Computed values

[HSE06 hybrid DFT] thortveitite (scandium pyrosilicate): calculated minimum direct band gap = 6.57 eV, D_calc = 3.39 g/cm^3, decomposition energy (negative if stable) = -26 meV atom⁻¹ [expt.: density 3.3 g/cm³ (thortveitite)]
[r²SCAN+rVV10] LiTh₂I₃ in I4/mmm: heat of formation = -0.86 eV/atom
[DFT (PBEsol)] zirconium diantimonide (ZrSb₂) in I4/mcm: bulk modulus B0 = 98 GPa
[r2SCAN meta-GGA] ZrCoAs in Pnma, (210) surface: molecular NH₃ adsorption energy (DFT, r2SCAN) = -1.27 eV
[r2SCAN meta-GGA] Ba₃GeI₂ in C2/m: heat of formation = -1.44 eV/atom
[HSE06 hybrid DFT] MgBe₂F₆ in C2: heat of formation = -3.47 eV/atom
[r²SCAN+rVV10] CsScO2 in P4/nmm: magnetization M = 0.00 μB per atom
[HSE06 hybrid DFT] Tm3AlO6 in Cmc21 (remark: 4f levels left out): calculated minimum direct band gap = 6.15 eV, calculated band gap including spin-orbit coupling = 6.01 eV
[HSE06 hybrid DFT] ThNbN₃ in Pnma: heat of formation = -1.45 eV/atom
[r2SCAN meta-GGA] NiP3 in Im-3: mean atomic volume = 14.8 Å3/atom [expt.: volume 14.92 Å³/atom (diffraction)]
[DD-r²SCANH with spin-orbit coupling] Cd₂AlPaO₆ in P2₁/c: calculated electronic band gap = 4.38 eV
[r2SCAN meta-GGA] Mn₄Ni₅Al₃ in P3m1: D_calc = 6.68 g/cm^3, decomposition energy (negative if stable) = 24 meV atom⁻¹, cohesive energy = 4.34 eV/atom, DOS at the Fermi level = 0.54 per eV per atom
[r2SCAN meta-GGA] SiC in Pmc21: D_calc = 3.20 g/cm^3, decomposition energy (negative if stable) = 29 meV atom⁻¹, cohesive energy = 6.41 eV/atom [expt.: SiC (phase not stated): cohesive energy 1230 kJ/mol (enthalpy of atomization); SiC (α, P63mc): density 3.214 g/cm³]
[r2SCAN meta-GGA] Sc6ReN8 in Fm-3m: heat of formation = -1.67 eV/atom
[DFT (PBEsol)] HfTa₂C₃ in Immm: shear elastic modulus = 224 GPa, modulus of elasticity = 543 GPa
[band alignment (HSE06, as a correction to r²SCAN)] SrAlTaO5 in C2/c, (100) surface, against: GaN: HSE06 barrier min(Φe, Φh) for injection from GaN at the most stable surface = 1.08 eV
[r2SCAN meta-GGA] Y₂SnTe in R-3m: heat of formation = -1.27 eV/atom
[r2SCAN meta-GGA] ScZr7Al6 in P-6m2, (11-20) surface: surface energy γ = 1.87 J m⁻²
[r2SCAN meta-GGA] Zr3Mo2N6 in P-6m2: bulk modulus B0 = 284 GPa
[r2SCAN meta-GGA] Zr₃FeAl₅ in P-3m1: heat of formation = -0.54 eV/atom
[HSE06 hybrid DFT] zinc hydroxide fluoride (Zn(OH)F) in Pnma: calculated minimum direct band gap = 4.77 eV, D_calc = 4.39 g/cm^3, decomposition energy (negative if stable) = 24 meV atom⁻¹
[G0W0 from r²SCAN] Cs2LiAlAs2 in Ibam: calculated fundamental band gap from G₀W₀ = 2.60 eV
[r2SCAN meta-GGA] β-SO3 in P21/c: mean atomic volume = 14.0 Å3/atom [expt.: volume 13.78 Å³/atom (diffraction)]
[r2SCAN meta-GGA] Mn₂Sc₃In₂Ti₄N₈ in P-3m1: magnetization M = 0.00 μB per atom